First-principles data

Calculations on NiNb2O6 in P42/n with r2SCAN+U yield an E$_{form}$ of -2.63 eV per atom.

With r2SCAN, we obtain for Sn$_{5}$Bi$_{6}$ in R$\bar{3}$m an E$_{form}$ of 0.10 eV per atom.

Calculations on Ti$_{5}$Sn$_{3}$ in P6$_{3}$/mcm with r2SCAN yield an E$_{form}$ of -0.39 eV per atom.

With r2SCAN, we obtain for GdNb$_{3}$O$_{6}$ in P6$_{3}$22 an E$_{form}$ of -2.96 eV per atom.

Experimentally, SiO2 (Cc) has a formation enthalpy of -907.4 kJ/mol, or -3.135 eV/atom (298.15 K, assessed thermochemical data). Calculations on SiO$_{2}$ in Cc with r2SCAN yield an E$_{form}$ of -3.01 eV per atom.

With r2SCAN+rVV10, we obtain for Tl$_{4}$RaSe$_{7}$ in Pmn2$_{1}$ an E$_{form}$ of -0.59 eV per atom.

Calculations on TlBi$_{3}$Te$_{2}$I$_{6}$ in Pc with r2SCAN+rVV10 yield an E$_{form}$ of -0.47 eV per atom.

With r2SCAN, we obtain for Cu$_{4}$MgNb$_{2}$Te$_{8}$ in I$\bar{4}$2m an E$_{form}$ of -0.41 eV per atom.

Experiment gives BeB4 (phase not stated) a formation enthalpy of -20.8 kcal/mol (298 K). With r2SCAN, we obtain for BeB4 in Im-3m an E$_{form}$ of 1.03 eV per atom.

Calculations on BiNbO$_{4}$ in Pnna with r2SCANh yield an E$_{form}$ of -2.30 eV per atom.

Calculations on Li$_{4}$MgZn$_{12}$Ga$_{12}$ in I$\bar{4}$3m with r2SCAN yield an E$_{form}$ of -0.09 eV per atom.

Calculations on NaSn$_{4}$As$_{3}$ in R$\bar{3}$m with r2SCAN yield an E$_{form}$ of -0.17 eV per atom.

Calculations on SrOs2RhIrB4 in P2 with r2SCAN yield an E$_{form}$ of -0.43 eV per atom.

Calculations on Sr$_{3}$NiO$_{4}$ in Cmcm with r2SCAN+rVV10 yield an E$_{form}$ of -2.48 eV per atom.

When Co2P (rhomb, Pnma) is measured, the formation enthalpy is -187.4 kJ/mol (298 K). With r2SCAN, we obtain for Co2P in P-6 an E$_{form}$ of -0.40 eV per atom.

With r2SCAN, we obtain for Zn$_{4}$Be$_{3}$Si$_{3}$O$_{13}$ in P$\bar{4}$3n an E$_{form}$ of -2.53 eV per atom.